First-principles data

Task: estimate the GGA-PBE result for MnSe (P63/mmc).
Answer: volume 19.3 Å^3/atom
Measurements on MnSe (P63mc) find a volume of 24.70 Å³/atom (diffraction).

Q: What does r²SCAN give for RbLiMoO4 (Cc)?
A: The volume is 18.4 Å^3/atom.

Q: What does r²SCAN+rVV10 give for TlScZrS6 (C2/m)?
A: The formation energy ΔE_cp relative to the most competing phases is 26 meV atom⁻¹.

Task: estimate the r²SCAN+rVV10 result for Na4SnSe4 (P-42m).
Answer: heat of formation -0.98 eV atom⁻¹

Q: What does r²SCAN give for Li2BaSe2 (I4/mmm, #139)?
A: The magnetization M is 0.00 μB/atom.

Q: What does r²SCAN give for CuZnPS4 (I-4, #82)?
A: The volume is 18.9 Å^3/atom.

Q: What does r²SCAN give for AgBiF9 (P1, #1)?
A: The heat of formation is -1.42 eV atom⁻¹.

Q: What does GW (G0W0@HSE06) give for K3P (potassium phosphide) (P6_3/mmc, #194) (start: HSE06)?
A: The calculated band gap is 1.26 eV.

Q: What does r²SCAN give for Ag2B3AsS8 (P-4)?
A: The heat of formation is -0.26 eV atom⁻¹.

Q: What does GGA-PBE give for WC (tungsten carbide) (Fm-3m, #225)?
A: The ρ is 15.48 g cm⁻³, the cohesive energy per atom is 7.83 eV atom⁻¹ and the density of states at the Fermi level is 0.53 per eV per atom.
When WC (P-6m2) is measured, the density is 15.77 g/cm³ (X-ray) and the cohesive energy is 376 kcal/mol.

Task: estimate the r²SCAN+U result for FeZrI4Br2 (C2/m, #12).
Answer: calculated band gap 1.76 eV

Task: estimate the GGA-PBE result for CrTiN2 (Pmm2).
Answer: ρ 6.01 g cm⁻³, cohesive energy per atom 6.01 eV atom⁻¹ and density of states at the Fermi level 0.16 per eV per atom